{"formula": "MoSn2", "sg": "#180", "xc": "r2SCAN meta-GGA", "computed minimum vertical band gap [eV]": 0.489}
{"formula": "diamond (C)", "case": "+0.5% biaxial strain in the (001) plane", "lab value": "unstrained C (diamond, Fd-3m): smallest direct gap = 7.0 eV (approximate, optical spectrum threshold)", "xc": "HSE06 hybrid DFT", "computed minimum vertical band gap [eV]": 6.828}
{"formula": "InAlP2", "sg": "P-4m2", "case": "-3% uniaxial strain along [001], other dimensions held", "lab value": "Al0.5In0.5P (alloy, F-43m): smallest direct gap = 2.61 eV (film, 6e+17 carriers per cm³, p-type cladding layer in laser structure, photoreflectance)", "xc": "GW (G₀W₀@PBE)", "computed minimum vertical band gap [eV]": 2.338}
{"formula": "SnGe2Si3N8", "sg": "#6", "case": "+3.6% biaxial strain in the (001) plane, other dimensions held", "xc": "PBE0@PBE", "computed minimum vertical band gap [eV]": 4.202}
{"formula": "SrAl2HfO6", "sg": "#44", "case": "on the lattice of SrAl2TiO6", "xc": "HSEsol", "computed minimum vertical band gap [eV]": 5.492}
{"formula": "alpha-quartz SiO2", "sg": "#152", "case": "-1.2% biaxial strain in the (0001) plane", "lab value": "unstrained SiO2 (P42/mnm): optical gap = 8.75 eV (single crystal, 290 K, optical absorption threshold)", "xc": "DFT (PBEsol)", "computed minimum vertical band gap [eV]": 6.027}
{"formula": "GaP", "case": "+1.2% biaxial strain in the (001) plane", "lab value": "unstrained GaP (zincblende, F-43m): smallest direct gap = 2.8 eV (0 K)", "xc": "GLLB-SC", "computed minimum vertical band gap [eV]": 2.481}
{"formula": "MoSeTe", "sg": "#187", "xc": "HSE06 hybrid DFT", "computed minimum vertical band gap [eV]": 1.056}
{"formula": "Sn3SiC4", "sg": "#215", "case": "+2.4% biaxial strain in the (001) plane", "xc": "WC", "computed minimum vertical band gap [eV]": 1.401}
{"formula": "LiCuO", "sg": "#63", "xc": "GW (G₀W₀@LDA)", "computed minimum vertical band gap [eV]": 2.227}
{"formula": "B2NP", "sg": "P3m1", "xc": "DFT (PBEsol)", "remark": "doubtful: the gap is so narrow that the bands may be crossed or inverted", "computed minimum vertical band gap [eV]": 0.878}
{"formula": "Cs2LiGaH4F2", "sg": "C2/m", "case": "+2% uniaxial strain along [001], other dimensions held", "xc": "HSE06@PBE", "computed minimum vertical band gap [eV]": 3.577}
{"formula": "SnGeO4", "sg": "P321", "case": "at 2 GPa", "xc": "PBE0@PBE", "computed minimum vertical band gap [eV]": 4.662}
{"formula": "InGaZnO4", "sg": "#160", "case": "-1.2% uniaxial strain along [0001]", "lab value": "unstrained InGaZnO4 (R-3m): band gap = 3.27 eV (powder, optical gap)", "xc": "BLYP", "computed minimum vertical band gap [eV]": 1.067}
{"formula": "Pb2ZrTiO6", "sg": "#25", "case": "-2.25% biaxial strain in the (001) plane", "xc": "DFT (PBE)", "computed minimum vertical band gap [eV]": 2.395}
{"formula": "Ba3Ti2SnO9", "sg": "#35", "case": "+2.4% uniaxial strain along [010]", "xc": "r2SCAN meta-GGA", "computed minimum vertical band gap [eV]": 2.877}
{"formula": "Ruddlesden–Popper Li2SrNb2O7", "sg": "#139", "xc": "DFT (PBE)", "computed minimum vertical band gap [eV]": 1.971}
{"formula": "Rb4Si2GeCS2", "sg": "#8", "case": "+2.4% uniaxial strain along [100]", "xc": "HSE06@PBE", "computed minimum vertical band gap [eV]": 1.696}
{"formula": "CaPbC2O6", "sg": "#148", "xc": "LDA+U", "computed minimum vertical band gap [eV]": 4.224}
{"formula": "Mg2CdZnSe4", "sg": "#6", "case": "+2% uniaxial strain along [100], other dimensions held", "xc": "PBE0@PBE", "computed minimum vertical band gap [eV]": 2.996}
{"formula": "CdZnTeSe", "sg": "#160", "case": "+2.4% shear strain between [1-100] and [0001]", "xc": "HSE06@PBE", "computed minimum vertical band gap [eV]": 1.533}
{"formula": "Si7Ge", "sg": "#215", "xc": "B3LYP", "computed minimum vertical band gap [eV]": 1.587}
{"formula": "cubic BAs", "sg": "#216", "lab value": "smallest direct gap = 4.12 eV (298 K, ellipsometry)", "xc": "GW (G₀W₀@PBE)", "computed minimum vertical band gap [eV]": 4.148}
{"formula": "SrTaSbO6", "sg": "#216", "xc": "DFT (PBE)", "computed minimum vertical band gap [eV]": 2.820}
{"formula": "MgZnO2", "sg": "#156", "lab value": "MgZnO2 (alloy, P63mc): band gap = 4.5 eV (film)", "xc": "DFT-LDA", "computed minimum vertical band gap [eV]": 1.733}
{"formula": "Cd2ZnTe3", "sg": "#156", "case": "-3.6% biaxial strain in the (0001) plane, other dimensions held", "xc": "HSE06@PBE", "computed minimum vertical band gap [eV]": 1.423}
{"formula": "InGa2Al3N6", "sg": "Cm", "case": "-0.5% uniaxial strain along [001]", "xc": "HSE06@PBE", "computed minimum vertical band gap [eV]": 3.279}
{"formula": "AuGaBr4", "sg": "#12", "case": "on the lattice of AuInBr4", "xc": "PBE+D3(BJ)", "computed minimum vertical band gap [eV]": 0.448}
{"formula": "ScCu2GaO4", "sg": "#164", "case": "on the lattice of ScCu2InO4", "xc": "r²SCAN0", "computed minimum vertical band gap [eV]": 3.925}
{"formula": "K2Hg3Ge2S8", "sg": "C2", "xc": "r²SCAN+D3(BJ)", "computed minimum vertical band gap [eV]": 2.358}
{"formula": "AlN", "sg": "Fm-3m", "case": "-1% biaxial strain in the (111) plane", "lab value": "AlN (F-43m): smallest direct gap = 5.93 eV (film, spectroscopic ellipsometry)", "xc": "HSE06@PBE", "computed minimum vertical band gap [eV]": 7.350}
{"formula": "Ga2Al2SiO8", "sg": "Cm", "case": "-0.75% biaxial strain in the (001) plane", "xc": "r2SCAN meta-GGA", "computed minimum vertical band gap [eV]": 4.255}